Q: What does HSE06 give for zircon-type scandium vanadate in I41/amd, no. 141?
A: The calculated band gap is 4.13 eV.
In the lab, it shows an optical gap of 3.49 eV (77 K, lowest band of the luminescence excitation spectrum).

Task: estimate the HSE06 result for BaLa3Zn2 in P4mm.
Answer: calculated band gap 0.00 eV

Task: estimate the LDA result for CuSnO3 (copper stannate) in Pnma, no. 62.
Answer: calculated band gap 0.00 eV

Task: estimate the LDA result for LiRhS2 (lithium rhodium sulfide) in P-3m1, no. 164 (under +1.5% shear between [0001] and [1-100]).
Answer: calculated band gap 0.71 eV